Calculated properties

Crystal	Symmetry	Case	Method	Remark	Calculated energy band gap [eV]	observed
WMoTeS₃	-	sheet	HSEsol	-	2.08	-
Cd₂SSe	P3m1	-	GLLB-SC	-	1.63	-
HfPdBi	I4mm	(110) face, 9.6 Å thick film	r²SCAN+SOC	-	0.00	-
wolframite-type zinc tungsten oxide	-	(001) face, 4.9 Å thick film	GGA-PBE	-	3.97	-
beta-trisilicon tetranitride	-	(0001) face, 7.3 Å thick film	HSE06@PBE	-	3.27	bulk Si3N4 (amorphous): band gap 5.0 eV (approximate value)
cubic cobalt diselenide	Pa3̄	(001) face, 8.8 Å thick film	GGA-PBE	-	0.00	bulk CoSe2 (Pa-3): band gap 0 eV (a metal, no gap)
Zn3SeTe2	P3m1	(11-20) surface, 8.5 Å film	PBEsol+D3	-	1.94	-
cubic indium monoarsenide	F4̄3m	-	r²SCAN	doubtful: so small a gap may close between the k-points	0.08	band gap 0.36 eV (zincblende, 300 K, direct)
InAl₂P₃	Cmc2₁	(100) face, 17.9 Å thick film	HSE06@PBE	-	2.40	-
K₅NaMnCl₈	Immm	-	HSE	-	4.97	-
Ge₂SiN₄	Pm	-	HSE06@PBE	-	4.22	-
aluminium diboride	-	(10-11) film, ca. 12 Å thick, outermost aluminum exchanged for magnesium	GGA-PBE	-	0.00	-
Ga₂TeSe	P3̄m1	-	HSE	-	1.13	GaTe0.5Se0.5 (alloy, monoclinic, C2/m): band gap 1.8 eV (nanostructure, photoluminescence)
InAl₂	P3̄m1	(101̄0) face, 8.0 Å thick film	PBE+D3(BJ)	-	0.00	-
WMo₃S₈	Cm	sheet, 1L	HSE	-	2.40	-
Hg₃Zn₃TeSe₅	P31m	-	PBE0	-	1.48	-